Computed values

GGA-PBEsol gives La2S2Te (I4/mmm) an onset energy of strong light absorption (abs. coeff. 10/μm) of 1.913 eV, an optical reflectance for 589 nm light of 33.27 %, an index of refraction n for 589 nm light of 3.643, a k at 589 nm of 0.531, an index of refraction n for 193 nm light of 1.762 and a k at 193 nm of 1.953. vdW-DF2 predicts that CuPd2In2 (P-3m1) (remark: doubtful: it includes the strain energy of another functional's geometry) has an E_form of -0.10 eV per atom. SOGGA gives SrVB4 (P6/mmm) a V/N of 10.1 Å3/atom. r²SCAN gives Sc3RhRu2Ge3 (Amm2) a ρ_calc of 7.451 g/cm^3, an average distance from each atom to its closest neighbor of 2.597 angstrom, a length of lattice vector a of 3.603 angstrom, a length of lattice vector b of 11.91 angstrom, a lattice parameter c of 6.833 angstrom and a ⟨d⟩ from the Ru site to its 12 NNs of 2.845 angstrom. In the lab, SiO2 (amorphous, fused quartz) shows a bulk modulus of 36.4 GPa (ultrasonic). r²SCAN predicts that seifertite (SiO2) (Pbcn) has a bulk modulus B0 of 329 GPa. LDA predicts that ZrIr2Co (P4/mmm) (-1.2% isotropic strain within the (100) plane) has a calculated energy band gap of 0.00 eV. TASK gives tin monoxide (Pmn21) (shear strain of +5.4% between the [001] and [010] directions) a hole conductivity effective mass (directional harmonic mean) of 0.732 m₀. In experiments on unstrained Bi2Se3 (R-3m), the volume is 28.38 Å³/atom (diffraction). HSE06+D3 predicts that rhombohedral bismuth selenide (R-3m) (uniaxially strained by +1% along [11-20]) has a V/N of 29.2 Å3/atom. r²SCAN gives TiSi4C5 (R3m) a hole conductivity effective mass (directional harmonic mean) of 0.842 m₀. HSE predicts that scandium phosphide (P-6m2) (uniaxially strained by +3% along [11-20]) has a DOS near EF (about ±0.2 eV) of 0.066 states/eV per atom. TASK predicts that ZrSi5Ge6 (P3m1) (remark: doubtful: the gap is so narrow that the bands may be crossed or inverted) has a calculated Eg^dir of 0.773 eV. HSE predicts that TiV2W (Immm) (-1% isotropic strain within the (100) plane) has a DOS near EF (about ±0.2 eV) of 0.956 states/eV per atom, an average Fermi velocity of 3.968 10⁵ m/s, an E_strained − E_unstrained of 2.731 meV atom⁻¹ and an average in-plane stress (σxx + σyy)/2 (tensile > 0) of -3.049 GPa.